Simulation summary

HfTi3CrC5 (space group R3m), -2.25% biaxial strain in the (0001) plane, other dimensions held / SCAN+rVV10 / DOS within ~0.2 eV of E_F: 0.253 states/eV per atom / strain energy E_s: 22.84 meV atom⁻¹ / mean in-plane stress σ_∥ (positive = tensile): -16.52 GPa
Ni3Au3Sn2 (space group Pm), +1.6% biaxial strain in the (001) plane / DFT-LDA (remark: doubtful: the cells may differ in a second way, such as a distortion that only some of them made, so their differences needn't come from the stated change) / DOS within ~0.2 eV of E_F: 0.532 states/eV per atom
ε-SnAg3 / HSE / DOS within ~0.2 eV of E_F: 0.224 states/eV per atom
Pt2Ni2GeSi3 (space group Pm) / r²SCAN / DOS within ~0.2 eV of E_F: 0.254 states/eV per atom
Y4AsC2Se (space group P2/m, monoclinic) / r2SCAN+SOC / DOS within ~0.2 eV of E_F: 0.435 states/eV per atom
InMnTa2 (space group P4/mmm, tetragonal) / vdW-DF2 / DOS within ~0.2 eV of E_F: 0.730 states/eV per atom / elastic stiffness constant C11: 289.1 GPa / elastic stiffness constant C12: 70.92 GPa / elastic stiffness constant C13: 71.14 GPa / elastic stiffness constant C33: 194.8 GPa / Poisson's ratio (Voigt–Reuss–Hill average): 0.319
Hf4Ti2SiGe3 (space group Amm2), +1.2% uniaxial strain along [100] / SOGGA / DOS within ~0.2 eV of E_F: 0.858 states/eV per atom / strain energy E_s: 1.422 meV atom⁻¹ / uniaxial stress (tension positive): 2.136 GPa
TaFeLaBaO6 (space group Cm, monoclinic) / GGA-PBEsol / DOS within ~0.2 eV of E_F: 0.417 states/eV per atom / spin polarisation in the vicinity of the Fermi level: -100 % / maximum site-projected spin moment: 3.571 Bohr magnetons
BiY2N2 (space group I4/mmm, tetragonal) / revTPSS / DOS within ~0.2 eV of E_F: 0.903 states/eV per atom
Ti3Pt4 (space group I4/mmm) / WC / DOS within ~0.2 eV of E_F: 0.753 states/eV per atom
Sc2SbS (space group R-3m, rhombohedral) / optB88-vdW / DOS within ~0.2 eV of E_F: 0.501 states/eV per atom / average Fermi velocity: 4.426 10⁵ m/s
AuCo3Hf4 (space group Pm, monoclinic) / DFT-LDA / DOS within ~0.2 eV of E_F: 0.712 states/eV per atom
Pt3Te4 (space group R-3m, rhombohedral), at the lattice parameters of Pb3Te4 / vdW-DF-cx / DOS within ~0.2 eV of E_F: 0.736 states/eV per atom
Mo5Nb2 (space group I4/mmm, tetragonal), +0.8% uniaxial strain parallel to [110] / GGA-PBEsol / DOS within ~0.2 eV of E_F: 0.536 states/eV per atom / strain energy E_s: 0.857 meV atom⁻¹ / uniaxial stress (tension positive): 2.010 GPa
Al4Cu2Rh (space group Cmmm, orthorhombic), -1% equibiaxial strain in (001) / DFT-LDA / DOS within ~0.2 eV of E_F: 0.243 states/eV per atom
tetragonal perovskite RuSrO3 (space group I4/mcm, tetragonal), +2.4% (100) biaxial strain, out-of-plane dimension fixed / GGA-PBEsol / DOS within ~0.2 eV of E_F: 0.491 states/eV per atom / spin polarisation in the vicinity of the Fermi level: -24.36 % / maximum site-projected spin moment: 1.254 Bohr magnetons / strain energy E_s: 16.07 meV atom⁻¹ / mean in-plane stress σ_∥ (positive = tensile): 8.916 GPa; vs expt.: unstrained RuSrO3 (Pnma): ordered moment 1.4 μB (for Ru, neutron powder diffraction)